DFT results

Hf3ZrGe4Sb4 in I4mm, at 3 GPa / r2SCAN+SOC / volume 20.3 Å³/atom
Ga4BAs5 in I-4m2, +1% uniaxial strain along [100] / CHGNet 0.3.0 (machine-learned potential) / energy relative to the unstrained cell 0.222 meV/atom / uniaxial stress, positive in tension 0.208 GPa
AlRuGa in Cmcm, on the lattice of MgRuGa / WC (remark: doubtful: the average over energy may be far from the value at the Fermi level itself, and can even change the other way) / density of states within about 0.2 eV of the Fermi level 0.385 states/eV per atom
rhombohedral Na2GeTeO6 in R-3, #148 / TPSS (remark: doubtful: it includes the strain energy of another functional's geometry) / energy of formation -1.44 eV/atom
Cs2ZnSnTe4 in I-42m / HSE06 / lattice constant a 9.261 Å / lattice constant c 7.386 Å / density 5.035 g/cm³ / mean distance to the nearest neighbour 2.979 Å
CO2 in R-3m / GW (G0W0@r2SCAN) / theoretical smallest direct gap 11.70 eV
NaLu2NbO6 in R3 / HSE06 / energy of formation -3.11 eV/atom
cubic H4NF in P-43m, #215, shear strain of +3% between the [110] and [001] directions / HSE06+BSE / binding energy of the lowest direct exciton 1.095 eV / energy of the lowest bright exciton 7.472 eV / refractive index at 589 nm with excitons 1.613; vs lab value: unstrained H4NF (solid, P63mc): refractive index = 1.315 (at 589 nm, hexagonal)
orthorhombic ZrAsSe in Immm, #71 / MACE-MPA-0 (machine-learned potential) (remark: without LO-TO splitting) / top optical phonon 222 cm-1
trigonal Pb5Si2C in P3m1, #156 / HISS (remark: doubtful) / density of states within about 0.2 eV of the Fermi level 0.276 states/eV per atom
orthorhombic Zn3RhGa2 in Immm, #71 / r2SCAN / energy of formation -0.19 eV/atom
monoclinic W4SeS3Te4 in Cm, #8 / r2SCAN+D3(BJ) / energy of formation -0.47 eV/atom
tetragonal BaAg2Sn2 in I4/mmm, #139 / HSE06 / volume 27.2 Å³/atom; vs lab value: volume = 26.26 Å³/atom (diffraction)
CaAl2ZrO6 in R3 / SG4 / mean electronic relative permittivity 4.181 / long-wavelength refractive index (mean over directions) 2.045 / birefringence (extraordinary less ordinary index) -0.068
monoclinic Ba2Ag2Bi2Se5S in Pm, #6 / HSE06 / volume 28.8 Å³/atom
perovskite YScO3 / PBEsol / lowest optical phonon at the zone centre (negative if imaginary) 91.86 cm⁻¹ / mean electronic relative permittivity 4.759 / long-wavelength refractive index (mean over directions) 2.181
orthorhombic Al2Sn2SeS3 in Fmm2, #42 / revTPSS (remark: doubtful: it includes the strain energy of another functional's geometry) / energy of mixing from AlSnS2 and AlSnSe2 in the I4/mcm structure -0.939 meV/atom
trigonal InAlN2 in P3m1, #156, uniaxial [0001] strain of +1.5%, laterally clamped / r2SCAN / energy relative to the unstrained cell 2.853 meV/atom / uniaxial stress, positive in tension 4.915 GPa
rhombohedral Al3B2NAs4 in R3m, #160, lattice fixed to that of Ga3B2NAs4 / r2SCAN / lowest optical phonon at the zone centre (negative if imaginary) 63.91 cm⁻¹
tetragonal AgBiOTe in P4/nmm, #129 / HSE06 / volume 21.1 Å³/atom
CaTiF6 in R-3 / PET-OMat-S (machine-learned potential) / volume 18.0 Å³/atom; vs lab value: CaTiF6 (R-3m): volume = 16.99 Å³/atom (diffraction)
monoclinic GaAl3As2PSb in Pm, #6 / HSE06 / lowest optical phonon at the zone centre (negative if imaginary) 59.56 cm⁻¹
orthorhombic W3Ta8Mo in Immm, #71 / AM05 (remark: doubtful: it includes the strain energy of another functional's geometry) / energy of formation -0.06 eV/atom
orthorhombic LaCo2SbAs in Fmm2, #42 / WC (remark: doubtful: it includes the strain energy of another functional's geometry) / energy of mixing from LaCo2As2 and LaCo2Sb2 in the I4/mmm structure 6.278 meV/atom